DFT results

PBEsol run on Na2ScGaS4 [I-4] finished: lowest ω_opt(Γ) (< 0 if imaginary) = 85.81 cm⁻¹, average electronic part of the relative permittivity = 4.562, directionally averaged long-wavelength refractive index = 2.136, refractive index difference ne − no = -0.026
r2SCAN run on Co2Pt [P-3m1] finished: net spin moment = 1.34 μ_B/atom
SevenNet-l3i5 (machine-learned potential) run on La3LuLi4O4 [I4mm] (remark: doubtful: it relaxed to a cell whose proportions differ from the given one's by over 8%; without LO-TO splitting) finished: maximum zone-center phonon frequency (no LO-TO splitting) = 576 cm⁻¹
LDA run on Pt2Au [Fmmm] finished: average DOS within approximately ±0.4 eV of the Fermi level = 1.119 states/eV per atom
PBEsol run on Mo3Co2Ni [P-6m2], at the lattice parameters of Mo3Ru2Ni finished: lowest ω_opt(Γ) (< 0 if imaginary) = 65.14 cm⁻¹
r2SCAN run on SrNiTeO6 [P312], +3.6% isotropic strain within the (0001) plane finished: lowest ω_opt(Γ) (< 0 if imaginary) = 124.0 cm⁻¹, average electronic part of the relative permittivity = 5.040, directionally averaged long-wavelength refractive index = 2.245
MACE-MPA-0 (machine-learned potential) run on Hf2Rh6C [Fm-3m] finished: lowest ω_opt(Γ) (< 0 if imaginary) = 82.66 cm⁻¹
r2SCAN run on KAsF4 [C2], +0.75% isotropic strain within the (001) plane finished: calculated band gap = 5.26 eV
SOGGA run on CaZrHf2O7 [C2] (remark: doubtful) finished: harmonic mean of the directional hole effective masses = 2.390 mₑ
MACE-MPA-0 (machine-learned potential) run on LaTaAsO [P4/nmm] finished: formation energy = -1.91 eV atom⁻¹
MS-B86bl run on TaW2ReP4 [C2] finished: calculated band gap = 0.00 eV
r2SCAN run on ordered In0.5Al0.5P0.5Sb0.5 [R3m], -1.2% axial strain in the [1-100] direction finished: c = 42.09 Å, mass per unit volume = 4.480 g cm⁻³, mean nearest-neighbor separation = 2.530 Å, smallest first-neighbour distance of antimony = 2.624 Å, maximum distance from Sb to its first-shell neighbors = 2.815 Å, average transverse strain = 0.334 %
HSE06 run on A15 trimolybdenum silicide finished: mean atomic volume = 14.3 Å³/atom; vs measured: volume = 14.64 Å³/atom (diffraction)
G0W0+BSE run on Cs2PbSe2O8 [R-3m] finished: lowest direct exciton binding energy = 1.555 eV, E_opt (first bright exciton) = 4.960 eV, real part of the complex refractive index at 589 nm with excitonic effects = 1.848
r²SCAN+SOC run on Mo3Rh2Cu3 [P-4m2] finished: average DOS within approximately ±0.2 eV of the Fermi level = 0.709 states/eV per atom
LDA run on HfSn3O8 [C2/m] finished: mean atomic volume = 11.9 Å³/atom